Task: estimate the r²SCAN+rVV10 result for the GaCd2AsS2 (11-21) surface (#156) (remark: may be polar).
Answer: E_surf 0.9 J/m2

Q: What does DFT (r2SCAN) give for Ga3Zn7Pt10 (#25)?
A: The E_form is -0.6 eV atom⁻¹.

Q: What does DFT (r2SCAN) give for KRuO3 (Pm-3m)?
A: The G is 115 GPa and the Young's modulus is 288 GPa.

Q: What does DFT (r2SCAN) give for HfAlLaSrO6 (#146)?
A: The ε∞ is 4.22, the frequency of the lowest-lying optic mode at the zone centre is -23 cm-1 and the wavenumber of the highest vibrational mode at the Brillouin zone center with TO–LO splitting is 796 cm-1.

Q: What does DFT (r2SCAN) give for the (114) surface of TaCuSi (I4/mmm)?
A: The E_vac − EF is 4.5 eV.

Task: estimate the optB86b-vdW result for GaZn4Pt5 (#65).
Answer: total magnetic moment per atom 0.0 Bohr magnetons per atom

Q: What does r²SCAN+rVV10 give for chalcopyrite SnMgAs2 (#122) (temperature: 300)?
A: The r2SCAN Boltzmann-transport lattice thermal conductivity κl along the best-conducting direction at 300 K is 13.36 W/mK, the average lattice thermal conductivity κL at 300 K without isotope scattering (Boltzmann transport equation, r2SCAN) is 13.26 W/mK, the fractional four-phonon contribution to the inverse lifetime of heat-carrying phonons at 300 K from Boltzmann transport theory at the r2SCAN level is 11.1 %, the phonon mean free path at which the normalized cumulative κL reaches 0.5 (BTE with r2SCAN, T = 300 K) is 274.1 nm, the κL along a at 300 K (BTE, r2SCAN) is 12.82 W/mK and the lattice thermal cond. κ_latt ∥ b (T = 300 K, r2SCAN, Boltzmann eq.) is 12.82 W/mK.

Task: estimate the DFT (r2SCAN) result for Be2ZnHgS4 (#121).
Answer: cell volume per atom 18 Å^3/atom

Q: What does DFT (r2SCAN) give for titania (#12)?
A: The cell volume per atom is 13 Å^3/atom.
When TiO2 (P42/mnm) is measured, the volume is 10.41 Å³/atom (diffraction).

Q: What does DFT (r2SCAN) give for CuNi8F24 (P1)?
A: The cell volume per atom is 11 Å^3/atom.

Q: What does r²SCAN+rVV10 give for Zn2HgCs2SiTe6 (#15)?
A: The E_form is -0.6 eV atom⁻¹.

Task: estimate the DFT (r2SCAN) result for the (110) surface of Sm3Ni2B2N3 (I4/mmm) (no spin).
Answer: E_vac − EF 2.8 eV

Q: What does the Bethe-Salpeter equation for an X-ray absorption spectrum (on r²SCAN's bands) give for calcite-type aluminum orthoborate?
A: The Bethe–Salpeter O 1s photoabsorption cross section at the lowest-energy peak is 0.98 Mb.

Q: What does G₀W₀@r²SCAN, with spin-orbit coupling where it matters, at 300 K give for lead metaniobate (#163) (start: r²SCAN, carriers: holes)?
A: The DOS mass of holes mdh from G0W0 quasiparticle bands is 0.85 m₀.

Task: estimate the r²SCAN, from the optical spectrum result for Bi4AgBa3O12 (#139).
Answer: ωp,intra 3.41 eV

Task: estimate the DFT (r2SCAN) result for W2RhPt3 (Pmm2).
Answer: density 19.55 g/cm3, signed distance to the hull of all other phases (positive above) -8 meV per atom, crystal binding energy relative to isolated atoms 6.74 eV atom⁻¹ and density of states at the Fermi energy 0.48 per eV per atom